Calculated properties

Compound; Space group; Case; Theory; Remark; Result; expt.
hexagonal close-packed zirconium; -; -; PBE; -; mean atomic volume 23.4 Å³/atom; volume 23.28 Å³/atom (diffraction)
WZ indium monophosphide; -; -; LDA; -; mean atomic volume 24.6 Å³/atom; InP (F-43m): volume 25.03 Å³/atom (diffraction)
Na2Zn3Te4; #215; -; LDA; -; direction-averaged hole mass m_h (harmonic mean) 0.234 m0; -
Pb4MnFeSe4Te2; #156; 2 + 2 superlattice; PBEsol; -; E_f -0.26 eV/atom; -
AsSbSe2Te; -; 2D sheet; PBE+D3; -; theoretical bandgap energy 0.84 eV; -
Ti2TaCrC2; #194; -; PBEsol; -; "DOS within ~0.4 eV of E_F 0.531 states/eV per atom; spin polarization near the Fermi level 3.27 %; highest spin moment of any atom 2.190 Bohr magnetons"; -
tantalum disulphide (TaS2); -; 2D sheet; PBE+D3(BJ); -; workfunction 5.92 eV; -
HgMgSe2; P63mc; -; MS2; -; theoretical bandgap energy 0.50 eV; -
CoPt2Cu3; #156; -; PBEsol; -; magnetic moment 0.32 μB/atom; -
In3AlN2Sb2; #25; -; LDA; -; DOS within ~0.4 eV of E_F 0.333 states/eV per atom; -
anti-Ruddlesden–Popper Ca4As2O; I4/mmm; -; MACE-MPA-0 (machine-learned potential); -; E_f -1.76 eV/atom; -
ZrNbTi2Ge4; #47; 1 + 1 superlattice; PBEsol; -; mean atomic volume 16.6 Å³/atom; -
WSTe; -; 2D sheet, two layers, turned 180°, S over a hollow; MACE-MPA-0+D3(BJ) (machine-learned potential); -; interlayer binding energy of the bilayer 0.740 J/m^2; -
BiSbSe2Te; -; 2D sheet; HSEsol; doubtful; conduction band minimum below the vacuum level 4.69 eV; -
PbSb2Te4; -; 2D sheet; rev-vdW-DF2; -; E_vac − E_VBM 5.31 eV; -
Ta2SiS2; -; sheet; LDA; -; workfunction 5.35 eV; -